Simulation summary

[BLYP] bcc In, +2% axial strain in the [111] direction: mean atomic volume = 31.4 A^3/atom [measured: unstrained In (I4/mmm): volume 26.02 Å³/atom (diffraction)]
[PBEsol] ordered Zr₀.₅Ti₀.₅Si₀.₅Ge₀.₅ [No. 6]: density of states N(E) averaged over approximately EF ± 0.2 eV = 0.270 states/eV per atom
[PBEsol] MgGeZnO₃ [No. 156] (remark: doubtful): calculated bandgap energy = 0.64 eV
[LDA] GaP: mean atomic volume = 19.7 A^3/atom [measured: volume 20.24 Å³/atom (diffraction)]